crystal  space group  system  measured  theory  result
Sr2Cu2HfSe5  C2/m, #12  Co_Cu, Co doping level: 25%  -  HSE06  calculated widest band gap in the vicinity of the Fermi level 0.644 eV; calculated electronic gap between occupied and empty levels 0.644 eV; net μ_spin per cell 2 Bohr magnetons; largest atomic spin magnetic moment 1.973 Bohr magnetons
zinc-blende LiBr  -  Kr_i[0], 54-atom host supercell  undoped LiBr (Fm-3m): band gap 7.6 eV  DD-RSH-CAM  calculated widest band gap in the vicinity of the Fermi level 7.241 eV; calculated electronic gap between occupied and empty levels 7.241 eV